crystal	space group	system	method	remark	result	lab value
tetragonal germanium dioxide	-	-	GGA-PBEsol	-	volume 9 Å³ per atom	volume 9.21 Å³/atom (diffraction)
PrSm2NiO6	Cmc21	-	PBE+U	-	lattice constant a 9.153 Å; lattice constant b 11.56 Å; lattice constant c 5.587 Å	-
SnSiGe2	Cm	+2% uniaxial strain along [100]	GFN1-xTB (tight binding)	-	energy relative to the unstrained cell 2.705 meV/atom; uniaxial stress, positive in tension 1.695 GPa	-
alpha-calcium fluoride	-	uniaxial strain ∥ [001]: +3%, transverse dimensions constant	r2SCAN+D3(BJ)	-	energy relative to the unstrained cell 5.435 meV/atom; uniaxial stress, positive in tension 4.908 GPa	-
ordered Ge0.125Si0.875C	P3m1	-	HSE06@PBE	-	calculated band gap 2.9 eV	-
NaAuF4 (sodium tetrafluoroaurate)	I4/mcm	+1% isotropic strain within the (110) plane	PET-OMat-S (machine-learned potential)	-	energy relative to the unstrained cell 0.647 meV/atom; mean in-plane stress, positive in tension 0.666 GPa	-
GaAl5N6	P31m	+2% biaxial strain in the (11-20) plane	GW (G0W0@PBEsol)	-	calculated smallest direct gap 4.878 eV	-
hcp Cu	P63/mmc	-	RPBE	-	density of states within about 0.2 eV of the Fermi level 0.338 states/eV per atom; mean Fermi velocity 9.563 10⁵ m/s	-
TiTaAl4	Amm2	-	GGA-PBEsol	-	formation energy -0.3 eV per atom	-
Pt2PdNiSi4	Pm	-1.5% biaxial strain in the (001) plane	MACE-MPA-0 (machine-learned potential)	-	energy relative to the unstrained cell 4.742 meV/atom; mean in-plane stress, positive in tension -3.622 GPa	-
LiMnNbO4	P4322	-	LDA	not the ground state	largest spin moment on one atom 4.303 μB	-
MgSiO3 (magnesium metasilicate)	R3c	+1.2% isotropic strain within the (0001) plane	GGA-PBE	-	lowest optical phonon at the zone centre (negative if imaginary) 260.8 cm⁻¹; mean electronic relative permittivity 3.405; long-wavelength refractive index (mean over directions) 1.845; birefringence (extraordinary less ordinary index) 0.003	unstrained MgSiO3 (enstatite (orthorhombic), Pbca): size of the birefringence 0.009; unstrained MgSiO3 (Pbca): electronic permittivity 2.76 (along a, 60 K, polarised infrared reflectance); unstrained MgSiO3 (enstatite): refractive index 1.65 (approximate average index)